chalcopyrite MgSiN2 (I-42d) by r2SCAN meta-GGA → volume 10.6 Å³/atom
rock-salt lanthanum monoarsenide (Fm-3m) by r2SCAN+rVV10 → volume 29.4 Å³/atom [experiment: volume = 29.09 Å³/atom (diffraction)]
Cu3Au-type Zr<sub>3</sub>In by r2SCAN meta-GGA → volume 22.3 Å³/atom [experiment: volume = 22.18 Å³/atom (diffraction)]
Cs<sub>2</sub>ZrAs<sub>2</sub>O<sub>6</sub> (P-3m1) by r2SCAN meta-GGA → volume 18.7 Å³/atom
Cs2S (Fm-3m) by r2SCAN meta-GGA → volume 45.3 Å³/atom [experiment: Cs2S (Pnma): volume = 39.93 Å³/atom (diffraction)]
Ca<sub>6</sub>Y<sub>2</sub>NiPt (Amm2) by r2SCAN meta-GGA → volume 34.1 Å³/atom
BaBC7 (P-6m2) by r2SCAN meta-GGA → volume 13.0 Å³/atom
Ca<sub>2</sub>Mg<sub>3</sub>Al (P6<sub>3</sub>/mmc) by r2SCAN meta-GGA → volume 26.1 Å³/atom
zinc metagermanate (R-3c) by HSE06 hybrid DFT → volume 9.4 Å³/atom
LiTlHPO<sub>3</sub> (P31c) by r2SCAN+rVV10 → volume 14.6 Å³/atom [experiment: LiTlHPO3 (C2): volume = 13.84 Å³/atom (diffraction)]
beta-Zn<sub>2</sub>(SeO<sub>3</sub>)Cl<sub>2</sub> by r2SCAN+D4 → volume 18.3 Å³/atom [experiment: volume = 18.55 Å³/atom (123 K, diffraction)]
ScHg₄H₃ (scandium mercury hydride) (P3m1, No. 156) by r2SCAN+rVV10 → volume 17.3 Å³/atom
Li2AgSi (F-43m) by r2SCAN meta-GGA → volume 14.3 Å³/atom
potassium pentafluoroantimonate (Cmcm) by r2SCAN+rVV10 → volume 16.2 Å³/atom [experiment: volume = 17.31 Å³/atom (diffraction)]
LiCuAl<sub>2</sub> (Cmmm) by r2SCAN meta-GGA → volume 15.2 Å³/atom
LiCl<sub>3</sub>·2H<sub>2</sub>O (P1) by r2SCAN+rVV10 → volume 15.1 Å³/atom
Hf<sub>3</sub>Cl<sub>10</sub> (P-1) by DFT (PBEsol) → volume 32.4 Å³/atom
BaInGeH (P3m1) by HSE06 hybrid DFT → volume 23.8 Å³/atom
Cs<sub>12</sub>Zr<sub>6</sub>AsF<sub>33</sub> (P1) by r2SCAN meta-GGA → volume 20.9 Å³/atom
Th<sub>2</sub>GeN<sub>2</sub>Se<sub>2</sub> (R-3m) by r2SCAN+rVV10 → volume 20.9 Å³/atom
ZrP (Fm-3m) by DFT (PBE) → volume 18.5 Å³/atom [experiment: volume = 18.30 Å³/atom (diffraction)]
MgTiO(PO<sub>4</sub>)F (Pna2<sub>1</sub>), without spin polarization by r2SCAN meta-GGA → volume 10.8 Å³/atom
Sm2ZnGe2 (P4/mbm) by r2SCAN meta-GGA → volume 22.4 Å³/atom
BaAg<sub>2</sub>SiS<sub>4</sub> (I-42m) by r2SCAN+rVV10 → volume 22.6 Å³/atom